First-principles data

Q: What does optB86b-vdW give for intermetallic Ti₂Ag [I4/mmm]?
A: The E_form is -0.07 eV per atom.
In experiments on it, the formation enthalpy is -0.02384 eV/atom (powder, direct synthesis calorimetry).

Q: What does DFT (r2SCAN) give for Cs₂ZnGe₃Te₈ [P2₁2₁2₁]?
A: The computed smallest valence-to-conduction band separation at the same k-point is 0.80 eV.
Measurements on Cs2ZnGe3Te8 (P212121) find a band gap of 1.07 eV (orthorhombic).

Q: What does HSE06 with spin-orbit coupling give for KAg₂SbS₄ [I4̄2m] (structure relaxed with r2SCAN+rVV10)?
A: The computed band gap is 1.27 eV.

Task: estimate the DFT (PBE) result for CrF₂ (chromium(II) fluoride) [P2₁/c].
Answer: cell length a 3.735 Å, unit-cell parameter b 4.700 Å and unit cell parameter beta 120.21 °
In experiments on it, a = 3.505 Å (diffraction cell quoted from ICSD 31827, on the paper's own axes).

Task: estimate the BLYP result for C15 LaRh2 [Fd-3m].
Answer: E_form -0.74 eV per atom

Task: estimate the PET-OMAD, Reuss's bound at 300 K, on a structure that the potential relaxed and DFT didn't result for yttrium gallium garnet (Y₃Ga₅O₁₂).
Answer: bulk modulus B0 159 GPa
In the lab, it shows a bulk modulus of 175 GPa (garnet, single crystal, from measured elastic constants, Brillouin scattering).

Q: What does r²SCAN+rVV10 give for spinel CuRh2S4 [Fd-3m]?
A: The total magnetic moment per atom is 0.00 μB/atom.

Task: estimate the HSEsol result for NdGaO₃ (neodymium gallate) [Pnma] (remark: the highest polar mode's).
Answer: zone-center transverse-optic mode frequency ωTO 615 cm-1